| Formula | Space group | System | Functional | Remark | Result | experimental value |
|---|---|---|---|---|---|---|
| alpha-quartz SiO2 | - | - | r²SCAN | - | elastic constant C33 106.2 GPa; elastic constant C44 58.35 GPa; Poisson's ratio (Hill average) 0.084; longitudinal speed of sound in a polycrystal 6.033 km/s; transverse speed of sound in a polycrystal 4.066 km/s; elastic Debye temperature 567.5 K | C33 = 105.9 GPa (α quartz, single crystal), C44 = 58 GPa (α quartz, single crystal), Poisson's ratio = 0.08 (α-quartz, isotropic average), longitudinal speed of sound = 5900 m/s (quartz), transverse speed of sound = 4.09 km/s (295 K, Voigt-Reuss-Hill average of measured elastic constants), Debye temperature = 560 K (quartz, single crystal, low-temperature limit) |
| NiPd2CoGe4 | Pm, monoclinic | under biaxial strain of +2% in the (001) plane, other dimensions fixed | GGA-PBEsol | - | mean distance to the nearest neighbour 2.419 Å; shortest distance from Co to its first shell of neighbours 2.408 Å; longest distance from Co to its first shell of neighbours 2.979 Å | - |
| rock salt TiN | Fm-3m, cubic | - | GGA-PBE | without LO-TO splitting | highest zone-center phonon 506 cm-1 | - |
| Sn3Si3C4Ge2 | P3m1, trigonal | uniaxially strained by -4.5% along [1-100] | rev-vdW-DF2 | - | lattice constant a 3.258 Å; lattice constant c 20.67 Å; density 5.380 g/cm³; mean distance to the nearest neighbour 2.108 Å; shortest distance from C to its first shell of neighbours 1.879 Å; longest distance from C to its first shell of neighbours 2.172 Å | - |
| HfWO4 | Pnc2, orthorhombic | - | RPBE | - | density of states within about 0.4 eV of the Fermi level 0.622 states/eV per atom | - |
| Hg3S2Se | Cm, monoclinic | - | MACE-MPA-0 (machine-learned potential) | - | volume 28.4 Å³/atom | - |
| InScAl2N4 | P2/m, monoclinic | uniaxially strained by +2.4% along [001], zero transverse strain | LDA | - | calculated smallest direct gap 1.774 eV | - |
| SnGeSi2O8 | P2/m, monoclinic | uniaxially strained by +1% along [010] | HSE06@PBE | - | calculated band gap 3.94 eV | - |
| hexagonal BN | - | biaxially strained by +1.5% in the (0001) plane | rev-vdW-DF2 | - | volume 9.3 Å³/atom | unstrained BN (P63/mmc): volume = 9.04 Å³/atom (diffraction) |
| Sn3TiS3Se5 | P3m1, trigonal | - | r2SCAN+rVV10 | doubtful: it includes the strain energy of another functional's geometry | formation energy -0.69 eV/atom | - |
| NbTaCN | Pmm2, orthorhombic | uniaxially strained by +2% along [010] | GGA-PBE | - | density of states within about 0.2 eV of the Fermi level 0.559 states/eV per atom; mean Fermi velocity 3.542 10⁵ m/s; energy relative to the unstrained cell 6.174 meV/atom; uniaxial stress, positive in tension 8.728 GPa | - |
| Ag3ClBr2 | P-6m2, hexagonal | - | GGA-PBEsol | doubtful | mean electronic relative permittivity 6.165 | - |